Simulation summary

PBE0@PBE predicts that a zinc-blende CdS(110) slab (F-43m) (6.2 Å slab) has an ionization energy of 6.9 eV. Experimentally, CdS (phase not stated) has an ionisation energy of 6.7 eV (single crystal, (110) face, 1x1 surface).

vdW-DF-cx gives the (0001) surface of geikielite (MgTiO3) (R-3) (18.7 Å film) an ionization energy of 4.4 eV.

PET-MAD-S 1.6 (machine-learned potential) gives a RuTeSe(010) slab (Pmn21) (6.2 Å slab) a surface energy of 1.0 J/m2.

DFT-PBEsol predicts that Sn2PbSiGe4 (Pm) has a density of states within about 0.4 eV of the Fermi level of 0.137 states/eV per atom, a highest zone-centre vibration of the computed cell of 341.2 cm⁻¹ and an energy of mixing from SnSiGe2 and SnPbGe2 in the Pm structure of 30.40 meV/atom.

DFT (r2SCAN) gives a L10 CuNi(110) slab (8.7 Å slab) (remark: doubtful) a density of states within about 0.2 eV of the Fermi level of 1.324 states/eV per atom.

DFT (r2SCAN) predicts that ZrMn2 Laves phase has a net moment of 0.7 μB/atom.

DFT-PBEsol gives the (100) surface of Si5C (Imm2) (3.5 Å film) an ionization energy of 5.2 eV.

DFT-PBEsol predicts that a zinc-blende MgSe(110) slab (8.4 Å slab) has a calculated band gap of 2.8 eV. As measured, bulk MgSe (zincblende, F-43m) has a band gap of 4.0 eV.

MACE-MPA-0 (machine-learned potential) predicts that NiCu4 (R-3m) has a lowest optical phonon at the zone centre (negative if imaginary) of 67.26 cm⁻¹.

DFT-PBEsol gives HfGeZrTiO8 (I-4) an elastic constant C33 of 333.1 GPa, an elastic constant C44 of 35.98 GPa, a highest zone-centre vibration of the computed cell of 767.1 cm⁻¹, an energy of mixing from Hf2ZrTiO8 and Ge2ZrTiO8 in the I-4 structure of -50.78 meV/atom, a Poisson's ratio (Hill average) of 0.397 and a longitudinal speed of sound in a polycrystal of 6.463 km/s.

MACE-MPA-0 (machine-learned potential) predicts that CuAu3 (Pm-3m) has an energy of formation of 0.0 eV/atom. When CuAu3 (phase not stated) is measured, the formation enthalpy is -16.1 kJ/mol (298 K).

DFT (r2SCAN) gives a wurtzite ZnO(10-10) slab (11.4 Å slab) an ionization energy of 5.9 eV. When the (10-10) surface of ZnO (P63mc) is measured, the ionisation energy is 7.82 eV ((10-10) face).

HSE06@PBE predicts that a GaAl2PAs2(010) slab (Imm2) (12.0 Å slab) has an electron affinity of 3.9 eV.

PET-OMat-S (machine-learned potential) gives WAu (Pm-3m) an energy of mixing from Au and W in the Im-3m structure of 797.7 meV/atom.

DFT-PBEsol gives a L12 AuCu3(111) slab (Pm-3m) (4.3 Å slab) a density of states within about 0.2 eV of the Fermi level of 0.315 states/eV per atom.

HSE06@PBE predicts that an ultrathin sheet of Sb4Se3Te3 (Pm) (1-layer slab) has a calculated band gap of 1.1 eV. In experiments on bulk Sb2Se1.5Te1.5 (alloy), the optical gap is 0.09 eV (optical properties).